Within PBEsol+DMFT, CoSn (space group P2₁/m, #11) (in the AuSn lattice) is found to have a largest lasting magnetic moment of any d shell in the paramagnetic regime of 1.050 μB, a highest instantaneous on-site magnetic moment of the d electrons of 1.672 μB and a quasiparticle mass renormalization of 2.970.

Within HISS, In₄AlN₃Sb₂ (space group Imm2, #44) is found to have an atomic volume of 20.6 Å3/atom.

ordered Ti₃ZnAl₀.₅In₁.₅ (space group I4mm, #107) was studied in r2SCAN+SOC, where its calculated band gap E_g equals 0.00 eV.

Within r²SCAN, Ge₃N₄ (trigermanium tetranitride) (space group I4̄3d, #220) is found to have a total-energy difference E − E_P63/m of 56.97 meV atom⁻¹.

Sr₂ScRuO₆ (space group Fm3̄m, #225) (in the Ba₂ScRuO₆ lattice) was studied in HSEsol, where its minimum optical phonon frequency ω_min at the Γ point (imaginary modes negative) equals -111.8 cm^-1.

Within r2SCAN-L, ZrRuCoSi2 (space group I-4m2) is found to have an atomic volume of 14.5 Å3/atom.

CaNi₃ZnAl (space group P2/m, #10) (ε_[100] = -1.5%, uniaxial) was studied in PBEsol, where its minimum optical phonon frequency ω_min at the Γ point (imaginary modes negative) equals 117.5 cm^-1.

AuAlI₄ (space group I4̄, #82) was studied in HSE06, where its calculated direct band gap equals 3.539 eV, its hole effective mass (harmonic mean over directions) equals 1.166 m_0, its G_H equals 4.30 GPa, its E_Hill equals 10.34 GPa, its C11 equals 9.37 GPa and its C12 equals 1.15 GPa.

When Ni3Al (Pm-3m) is measured, the saturation moment per atom is 0.0575 μB (L12). L12 trinickel aluminide was studied in vdW-DF2, where its net magnetization equals 0.17 μ_B/atom.

As measured, unstrained Li10N3Br (P-6m2) has a = 7.416, c = 3.865 Å (powder X-ray diffraction). Within HSE06, Li₁₀N₃Br (space group P6̄m2, #187) ((0001)-plane biaxial strain: +1%) is found to have a lattice parameter a of 7.407 Å, a c-axis lattice parameter of 3.834 Å, a ρ of 1.744 g/cm³, a mean nearest-neighbour distance of 2.039 Å, a smallest first-neighbour distance of bromine of 2.894 Å and a maximum first-shell Br–neighbour separation r_max of 2.894 Å.

Ti₄V₂C₃ (space group P31m, #157) was studied in r²SCAN, where its ρ equals 4.957 g/cm³, its mean nearest-neighbour distance equals 2.055 Å, its lattice parameter a equals 5.178 Å, its c-axis lattice parameter equals 4.751 Å and its average Ti-site bond length (3 nearest neighbors) equals 2.115 Å.

Within r²SCAN, Au₅Ag (space group P6̄m2, #187) is found to have a resistivity ρ at 300 K of 3.5 uOhm cm.

Measurements on ZnCN2 (I-42d) find a band gap of 4.32 eV (indirect gap). Within r2SCANh, ZnCN2 (space group I-42d) is found to have a calculated band gap E_g of 4.65 eV.

ordered PbSe₀.₂Te₀.₈ (space group C2/m, #12) was studied in HSE06, where its lattice parameter a equals 15.12 Å, its b equals 4.559 Å, its c-axis lattice parameter equals 11.16 Å, its ρ equals 8.059 g/cm³, its mean nearest-neighbour distance equals 3.181 Å and its cell angle beta (conventional cell) equals 119.5 deg.

As measured, Mo0.5Ru0.5 (alloy) has a band gap of 0 eV (a metal, no gap). Within HSE06, MoRu (space group P6̄m2, #187) is found to have a calculated band gap E_g of 0.00 eV.

MgLa₂Y (space group P4mm, #99) was studied in PBEsol+U, where its electronic DOS in a window of about ±0.2 eV centered on the Fermi energy equals 1.242 states/eV per atom and its average band velocity magnitude at E_F equals 2.889 10⁵ m/s.